- NbSn2S6 (P-31m), sheet, 3 layers: rVV10 (remark: doubtful: the cells may differ in a second way, such as a distortion that only some of them made, so their differences needn't come from the stated change) work function 6.19 eV
- stannite Cu2ZnGeSe4 (I-42m), Al substituting for Ge, 1 in 4: rVV10 (remark: doubtful: it includes the strain energy of another functional's geometry) substitution energy -1.59 eV
- KNaZnO2 (C2/c), Se substituting for O, 25% Se: hybrid DFT (HSE06) mean distance from the doped site to its 4 nearest neighbours 2.875 Å, change in volume per atom 28.88 %
- BaTiO3 (P21/m), Sc substituting for Ba, 1 in 6: r²SCAN+D3(BJ)-ATM net spin moment of the cell 1 μB, largest spin moment on one atom 0.393 μB
- orthorhombic CrGaS3 (Cmc2_1): r²SCAN+rVV10 electron effective mass 0.97 electron masses
- orthorhombic ZrIBr2 (Cmcm), S substituting for Br, substitution level 1/16: DFT (LDA) density of states within about 0.4 eV of the Fermi level 0.420 states/eV per atom
- Ag2In4AsPTe4 (C222): r²SCANh calculated band gap 0.64 eV
- tetragonal Ti5RhCo4 (P4/mmm), (101) slab, 11.5 Å thick: DFT (PBEsol) spin polarisation near the Fermi level -1.87 %
- γ′-Ni3Al: EAM (force field) shear modulus (Hill average) 43.52 GPa, Young's modulus (Hill average) 115.8 GPa, elastic constant C11 146.2 GPa, elastic constant C12 98.27 GPa, elastic constant C44 64.85 GPa, Poisson's ratio (Hill average) 0.331; vs lab value: shear modulus 77.3 GPa (L1_2), Young's modulus 203.1 GPa (polycrystal, 298 K), C11 224.3 GPa (cubic, single crystal), C12 149 GPa (L1_2, extrapolated to 0 K), C44 125.8 GPa (cubic L12, single crystal), Poisson's ratio 0.305 (cubic L12, ceramic, 300 K)
- TiNbCo2Al10 (I4/mmm): r²SCAN-L (remark: doubtful: it includes the strain energy of another functional's geometry) formation energy -0.43 eV per atom
- rhombohedral LaCoO3 (R-3c), neutral La monovacancy, 40-site supercell, all Δμ = 0 relative to the elemental phases: DFT (r2SCAN) (remark: doubtful: the cells may be in different spin or electronic states, so their differences needn't come from the stated change) formation energy 10.82 eV
- open-framework Si (Si24) (Cmcm): DFT (LDA) calculated widest gap near the Fermi level 0.404 eV, calculated gap between filled and empty levels 0.404 eV; vs lab value: band gap 1.29 eV (powder, optical absorption edge)
- monoclinic TiS2I2 (C2/m), neutral S monovacancy (site 1 of 2), 30-site supercell, all Δμ = 0 relative to the elemental phases: vdW-DF-cx (remark: doubtful: it includes the strain energy of another functional's geometry) formation energy 0.46 eV
- Ta2AuAl, (110)-oriented film, approx. thickness 8 Å, In instead of the outermost Al: hybrid DFT (HSE06) work function 4.45 eV
- VPt (P4/mmm), (101) surface, 11.0 Å film: DFT (PBEsol) work function 5.11 eV
- Hf2PtSi2 (P4/mbm): DFT (PBEsol) bulk modulus 186 GPa
- trigonal ordered Hf0.25Ti0.75As0.5P0.5 (P3m1), (11-20) slab, 5.3 Å thick: DFT (PBEsol) surface energy 1.88 J/m²
- Ba6PtAs2 (C2/m), (010) surface, 4.6 Å film: DFT (PBEsol) ionization energy 2.31 eV
- trigonal Hf2TiV2Se10 (P-3m1), neutral vanadium antisite on the Hf site, 45-site supercell: rVV10 density of states within about 0.4 eV of the Fermi level 0.546 states/eV per atom, spin polarisation near the Fermi level 61.51 %, net spin moment of the cell 7.899 μB, largest spin moment on one atom 1.382 μB
- tetragonal TiCoNiZn (I-4m2), (100) slab, 7.7 Å thick: hybrid DFT (HSE06) work function 4.28 eV
- MnFeCo3Ni2Pd (P-1): MACE-MPA-0 (machine-learned potential) transverse speed of sound in a polycrystal 3.172 km/s, elastic Debye temperature 460.1 K
- CuSO4, nanosheet: DFT (PBEsol) ionization energy 7.07 eV
- monoclinic ordered Bi2S2.5Se0.5 (C2/m), (010) slab, 4.0 Å thick: MS1 ionization energy 5.67 eV
- brookite TiO2 (Pbca), (010) surface, 4.6 Å film: hybrid DFT (HSE06) calculated smallest direct gap 5.047 eV; vs lab value: bulk TiO2 (brookite, Pbca): band gap 3.0 eV
- monoclinic ordered Al2.5Ga0.5NAs2 (Cm): vdW-DF density of states within about 0.4 eV of the Fermi level 0.107 states/eV per atom
- tetragonal BaCoAuP (P4/nmm): SevenNet-l3i5 (machine-learned potential) volume 21.8 Å³ per atom
- AuSnAs, (11-20)-oriented film, roughly 8 angstroms thick, using the ordered phase's crystallographic axes, outermost gold atoms replaced by silver: DFT (r2SCAN) density of states within about 0.2 eV of the Fermi level 0.451 states/eV per atom
- Heusler VRu2Ga, neutral vanadium antisite on the Ga site, 32-site supercell: hybrid DFT (HSE06) density of states within about 0.4 eV of the Fermi level 0.532 states/eV per atom
- tetragonal Sr2NiH5 (I4mm): DFT (r2SCAN) density of states within about 0.2 eV of the Fermi level 0.246 states/eV per atom
- La2Cu2O5 (C2/m): DFT (r2SCAN) volume 14.0 Å³ per atom; vs lab value: La2Cu2O5 (Pbam): volume 12.53 Å³/atom (diffraction)
- Mg4SnS3Te2 (Cm): HSE03 median energy of the optical transitions 4.591 eV
- rhombohedral ordered Cd0.4Zn0.6S0.2Te0.8 (R3m), (11-20) slab, 4.3 Å thick: DFT (PBEsol) calculated smallest direct gap 2.313 eV